Calculated properties

Formula  Symmetry  System  Method  Average volume per atom [Å³/atom]  measured
NbS (niobium(II) sulfide)  P-6m2  (10-10) in-plane biaxial strain of +1%  GGA-PBEsol  15.3  unstrained NbS (P-6m2): volume 15.55 Å³/atom (diffraction)
VPdNi2Ge2  P4mm  -  GGA-PBEsol  13.1  -
Mo3Nb2  R-3m  at 6 GPa  DFT-LDA  15.4  -
Al4NPAs2  P-4m2  -  GFN1-xTB (tight binding)  18.7  -